crystal & symmetry & case & measured & functional & remark & calculated band gap [eV] \\
\hline
K1 Nb1 S3 & R3m & +0.75% uniaxial strain along [0001] & - & HSE06@PBE & - & 1.45 \\
H3 Mg1 Sn1 & Cmcm & at 4 GPa & - & DFT-PBEsol & - & 0.00 \\
Hf1 O6 Pb1 Ti2 & P4/mmm & - & - & AM05 & - & 0.00 \\
Ti3P-type Nb3Si & - & - & band gap = 0 eV (Ti3P type, a metal, no gap) & BLYP & - & 0.00 \\
ordered LiCd0.5Zn0.5F3 & R3 & -1% biaxial strain in the (11-20) plane & - & HSE06@PBE & - & 6.30 \\
As1 Sb1 Se1 Te2 & R3m & - & - & HSE06@PBE & doubtful: the step to a band edge, which was taken from another method's bands, may not hold here & 0.25 \\
MgGeN2 & P3m1 & - & MgGeN2 (Pna21): band gap = 4.28 eV (film, optical transmittance) & GW (G0W0 from PBE) & - & 1.34 \\
ordered Ga0.5In0.5N & P3m1 & - & Ga0.5In0.5N (alloy, wurtzite, P63mc): band gap = 1.75 eV (film, 295 K, optical absorption) & DFT-HSE06 & - & 1.43 \\
C1 N2 Nb2 Ti1 & Imm2 & +2.25% uniaxial strain along [001] & - & LAK & - & 0.00 \\
ordered Cd0.5Zn0.5Te & R3m & +3.38% shear strain between [1-100] and [11-20] & - & revPBE+D3(BJ) & - & 0.74 \\
Al2PAs & P3m1 & on the lattice of Ga2PAs & - & DFT (LDA) & - & 1.50 \\
AsVTe4 & Cmmm & at 0.5 GPa & - & DFT-PBE & - & 0.00 \\
ordered Ga0.5Al0.5P0.5As0.5 & P3m1 & -0.5% biaxial strain in the (0001) plane & - & HSE06@PBE & - & 1.81 \\
GeSi3 & R3m & - & - & GFN1-xTB (tight binding) & - & 0.28 \\
Al2 Ga1 N4 Y1 & Cmmm & - & - & DFT-PBE & - & 1.86 \\
Br1 Cs3 I2 & C2/m & at 6 GPa & - & AM05 & - & 3.69 \\
ferroelectric LiNbO3 & R3c & - & band gap = 4.0 eV (approximate value) & HSE06@PBE & - & 5.45 \\
CdAs2O6 & P-31m & +1.5% biaxial strain in the (0001) plane, other dimensions held & - & DFT-PBE & - & 1.90 \\
cubic scandium nitride & - & - & band gap = 0.9 eV & rVV10 & doubtful: so small a gap may close between the k-points & 0.02 \\
Ba2 La1 Nb1 O6 & C2/m & -0.75% biaxial strain in the (010) plane & - & DFT-r2SCAN & - & 3.60 \\
Mg2CdZnO4 & P3m1 & P3m1 order with 30% unlike pairs & - & mBJ & - & 2.38 \\
Hf1 S1 Se1 & P2/m & +1% uniaxial strain along [001] & - & HSE06@PBE & - & 1.21 \\
Au1 Cl6 Cs2 In1 & P4/mmm & - & - & DFT-PBEsol & - & 0.00 \\
ilmenite-type magnesium metasilicate & - & - & MgSiO3 (enstatite, Pbca): band gap = 8.8 eV (300 K, normal-incidence specular reflectance) & DFT (LDA) & - & 6.36 \\
In1 O6 Sc3 & Pm & - & - & GW (G0W0 from PBEsol) & - & 4.17 \\
ordered In0.5Ga0.5P0.5As0.5 & R3m & - & - & DFT-HSE06 & - & 1.18 \\
TiSiO4 (titanium orthosilicate) & F-43m & at 6 GPa & - & BLYP & - & 4.20 \\
LiInO2 (lithium indium oxide) & P4/nmm & +0.75% biaxial strain in the (001) plane & LiInO2 (I41/amd): optical gap = 4.0 eV (from a Tauc plot, at an unstated temperature, by diffuse reflectance, on a powder) & HSE06@PBE & - & 2.66 \\
BaAl2TiO6 & P4/mmm & - & - & DFT-HSE06 & - & 1.26 \\
Hf3 O8 Sn1 & Pmm2 & +2% uniaxial strain along [100], other dimensions held & - & mBJ & - & 3.88 \\
ordered NiAs0.5Sb0.5 & P-6m2 & - & - & optB88-vdW & doubtful: the cell isn't fully relaxed & 0.00 \\
Al1 B3 N3 P1 & P-6m2 & - & - & rev-vdW-DF2 & - & 0.37 \\